Calculated properties

[PBE+D3(BJ)+SOC] rocksalt BaS (space group Fm3̄m, #225): electron band mass = 0.43 m_0
[r2SCAN] NaSbF₆ (space group Fm3̄m, #225): electron band mass = 0.89 m_0
[PBE+D3(BJ)] quartz (SiO₂) (space group P3₁21, #152): electron band mass = 0.50 m_0 [observed: SiO2 (amorphous): electron mass = 0.5 m_e (film, tunnelling effective mass, thermally grown thin oxide, Fowler-Nordheim tunnelling)]
[GLLB-SC] InI (space group Cmcm, #63), at p = 3 GPa: electron band mass = 0.18 m_0
[PBE] zinc-blende InP (space group F-43m), -0.75% uniaxial strain along [001]: electron band mass = 0.05 m_0 [observed: unstrained InP (F-43m): electron mass = 0.079 m_e (interband magnetooptic transitions)]
[r2SCAN] NbNaS₂ (space group P6₃/mmc, #194): electron band mass = 0.56 m_0
[rev-vdW-DF2] Ge₂STe (space group R3m, #160), +1.5% (0001) biaxial strain, out-of-plane dimension fixed: electron band mass = 0.33 m_0
[PBEsol] cubic BaF₂ (space group Fm3̄m, #225), ε_[110] = +1.5%, uniaxial: electron band mass = 0.48 m_0
[LDA] cubic BAs (space group F4̄3m, #216): electron band mass = 0.29 m_0
[optB88-vdW] half-Heusler PdTiGe: electron band mass = 1.18 m_0
[LDA] zincblende BP (space group F4̄3m, #216), +2.4% [001] uniaxial strain, lateral dimensions fixed: electron band mass = 0.31 m_0 [observed: unstrained BP (zincblende, F-43m): electron mass = 0.67 m_e (300 K)]
[PBE] 3C-SiC (space group F-43m): electron band mass = 0.29 m_0 [observed: electron mass = 0.31 m_e (zincblende)]
[r2SCAN] VLu₂PO₈ (space group I4̄m2, #119): electron band mass = 1.86 m_0
[LDA] zinc-blende CdTe (space group F-43m): electron band mass = 0.05 m_0 [observed: electron mass = 0.11 m_e (298 K)]
[r2SCAN] wurtzite ZnO (space group P63mc), +1.2% biaxial strain in the (0001) plane: electron band mass = 0.19 m_0 [observed: unstrained ZnO (P63mc): electron mass = 0.26 m_e]
[PBEsol] Cu2O (space group Pn-3m): electron band mass = 0.95 m_0 [observed: electron mass = 0.99 m_e (cuprite, polaron mass, uncorrected)]
[r2SCAN] NaNO2 (space group Imm2), -0.5% biaxial strain in the (010) plane: electron band mass = 2.61 m_0
[PBEsol] half-Heusler NiTiGe: electron band mass = 0.88 m_0
[LDA] cubic CdSe (space group F4̄3m, #216), ε_[001] = -0.8%, uniaxial: electron band mass = 0.05 m_0 [observed: CdSe (F-43m): electron mass = 0.119 m_e (film, doped, 10.5 nm, 4.2 K, cyclotron resonance)]
[PBE] In2AlP3 (space group I-4m2): electron band mass = 0.10 m_0
[LDA] GeC (space group R3̄m, #166), ε_[0001] = +2.4%, uniaxial (remark: doubtful: the gap is so narrow that the bands may be inverted): electron band mass = 0.29 m_0
[rSCAN] ZnBeS₂ (space group P3m1, #156), ε_[0001] = -2%, uniaxial: electron band mass = 0.47 m_0
[LDA] Li3Sb (space group Fm-3m): electron band mass = 0.37 m_0
[PBEsol] CsHgF3 (space group Pm-3m), on the lattice of CsCdF3: electron band mass = 0.32 m_0
[r2SCAN] AlBaGeH (space group P3m1, #156), biaxial ε∥ = +2%, (0001) plane: electron band mass = 0.41 m_0
[revTPSS] PtS (space group P42/mmc), -0.75% uniaxial strain along [001]: electron band mass = 1.13 m_0
[PBEsol] Al₂InP₂As (space group I4̄m2, #119) (remark: doubtful): electron band mass = 0.33 m_0
[PBE] Mg₂SrN₂ (space group P3̄m1, #164), biaxial ε∥ = +1.6%, (0001) plane: electron band mass = 0.16 m_0
[PBE] NaCl-type LiI, biaxial ε∥ = -1.5%, (001) plane (remark: doubtful: the result may owe much to the strain of another method's geometry): electron band mass = 0.56 m_0
[LDA] hexagonal La2O2S (space group P-3m1), at 4 GPa: electron band mass = 0.90 m_0
[PBEsol] Mg3BiAs (space group C2/m) (remark: doubtful: the gap is so narrow that the bands may be inverted): electron band mass = 0.03 m_0
[r2SCAN] InGa₂P₃ (space group P3m1, #156): electron band mass = 0.11 m_0